Simulation summary

Calculations on nickelskutterudite (NiAs3) with r2SCAN meta-GGA yield an enthalpy of formation of -0.20 eV per atom.
Calculations on ZnHg2Te3 in Imm2 with HSE06 hybrid DFT yield a calculated band-gap energy of 0.54 eV.
With r2SCAN meta-GGA, we obtain for pyrite-type CdSe2 a bulk modulus B of 57 GPa.
Calculations on Sc7As3Te6 in C2/m with r2SCAN+rVV10 yield a shear modulus of 38 GPa and a Young modulus of 93 GPa.
With r2SCAN meta-GGA, we obtain for B20 RhGe in P2_13 a magnetic moment per atom of 0.00 μB per atom.
Calculations on CsZnP in P63/mmc with a model fitted to full electron-phonon transport (PBEsol, on bands fitted to HSE06's) yield an optimal orientation-averaged n-type S²σ from a model fitted to full e-ph matrix elements of 14 μW/(cm K²).
Calculations on Mn in Im-3m with OFR2 yield a volume per atom of 10.9 Å³/atom. As measured, Mn (I-43m) has a volume of 12.20 Å³/atom (diffraction).
Calculations on Sn7Ni2Ca3 in Cmmm with DFT (PBEsol) yield a crystallographic density Dx of 6.28 g cm⁻³ and a density of states at the Fermi level of 0.51 per eV per atom.
With r2SCAN+rVV10, we obtain for InSr4O5 in I4 a crystallographic density Dx of 5.46 g cm⁻³, a decomposition energy (negative if stable) of 127 meV per atom, an atomisation energy per atom of 5.11 eV per atom and a density of states at the Fermi level of 0.13 per eV per atom.
With r2SCAN meta-GGA, we obtain for FeCuSr2O3S(203) surface in P4/nmm a surface energy γ of 0.87 J m⁻².
Calculations on Al2Cu5Pd(111) surface in P4/mmm with r2SCAN meta-GGA yield a vacuum work function of 4.67 eV.
Calculations on ordered AlAs0.5P0.5 in P-4m2 with r2SCAN meta-GGA yield a lattice thermal conductivity along the most conductive direction at room temperature (BTE, r2SCAN) of 69.32 W m-1 K-1.
Calculations on Cr3Mn2O12 in P2_1/c with r2SCAN meta-GGA yield a frequency of the highest optical mode at q = 0 neglecting LO–TO splitting of 996 cm-1, a strongest IR peak intensity normalized to the sum of all IR intensities of 25 %, an IR intensity of the strongest mode of 5407 km/mol per formula unit, a ΣI_IR/V (all modes) of 94.64 km/mol per Å³ and a frequency ω of the phonon with the highest infrared intensity of 813 cm-1.
Calculations on CrNaP2O7 in C2 with r2SCAN+U yield an enthalpy of formation of -2.50 eV per atom.
Calculations on PbCdNa2 in F-43m with phonons alone in r2SCAN, at 300 K yield an electron λ_mfp (300 K, r2SCAN) of 31.0 nm.
With r2SCAN meta-GGA, we obtain for Ag2RbAsS4(001) surface in I-42m a surface energy γ of 0.22 J m⁻².